Calculations on Ta4W3 (No. 166) with DFT (PBEsol) yield a mass per unit volume of 17.56 g/cm^3, an average nearest-neighbor distance of 2.734 Å, a lattice constant a of 3.027 Å, a c-axis lattice parameter of 45.59 Å and a ⟨dNN⟩ (Ta site, 12-fold coordination) of 2.927 Å.
Calculations on Ag3Li3I5Br (No. 156) with DFT (PBEsol) yield an electron effective mass of 0.43 mₑ.
With DFT (PBEsol), we obtain for Cu2Se (No. 166) an atomic volume of 19.9 Å^3/atom. In the lab, Cu2Se (F-43m) shows a volume of 16.60 Å³/atom (diffraction).
With DFT (PBE), we obtain for Sn2Au2CuAg (No. 71) (under biaxial strain of +1% in the (010) plane) a mean density of states in a window of roughly ±0.2 eV centred on EF of 0.368 states/eV per atom and an average in-plane stress (σxx + σyy)/2 (tensile > 0) of 0.798 GPa.
With Tersoff (force field), we obtain for zinc-blende SiGe (at 4 gigapascals) an atomic volume of 20.4 Å^3/atom.
Calculations on NbTaLiAgO6 (No. 146) (+2% strain along [0001], no Poisson relaxation) with DFT (PBE) (remark: doubtful) yield a hole effective mass mh* harmonically averaged over directions of 1.778 mₑ.
With DFT (PBEsol), we obtain for GaScLa2O6 (No. 225) an E_f of -3.10 eV atom⁻¹.
Calculations on Ni2Sc (No. 227) ([110]–[001] shear strain: +5.4%) with DFT-LDA yield a mean density of states in a window of roughly ±0.2 eV centred on EF of 0.692 states/eV per atom.
With rigid-ion Morse (force field), we obtain for TiZr2O6 (Immm) a wavenumber of the lowest-lying optical phonon at the Brillouin zone centre (negative if imaginary) of -48.72 cm-1.
Calculations on Sn2Ge5Si (No. 121) (under biaxial strain of +2% in the (001) plane) with GFN1-xTB (tight binding) yield an atomic volume of 26.1 Å^3/atom.
Calculations on an atomically thin sheet of Ta2Se3S with DFT (PBE) yield a lattice constant a of 3.435 Å, a b of 5.973 Å, an average nearest-neighbor distance of 2.539 Å and a z_max − z_min of the atomic positions of 3.416 Å.
With rigid-ion Morse (force field), we obtain for Sn2CaSrO6 (No. 121) an atomic volume of 12.9 Å^3/atom.
Calculations on AgLiBaGeSe4 (No. 82) (+1% [001] uniaxial strain) with DFT (PBEsol) yield a strain energy per atom of 0.227 meV per atom and a uniaxial stress (tension positive) of 0.284 GPa.
Calculations on ceria (CeO2) (under biaxial strain of +0.5% in the (111) plane) with PBE+D3 yield an atomic volume of 13.5 Å^3/atom. When unstrained CeO2 (Fm-3m) is measured, the volume is 13.18 Å³/atom (298 K, diffraction).
With LDA (VWN), we obtain for InCu3O2 (R-3m) a mean density of states in a window of roughly ±0.2 eV centred on EF of 0.071 states/eV per atom.
Calculations on PbSiPAs (No. 160) with rev-vdW-DF2 yield an atomic volume of 23.5 Å^3/atom.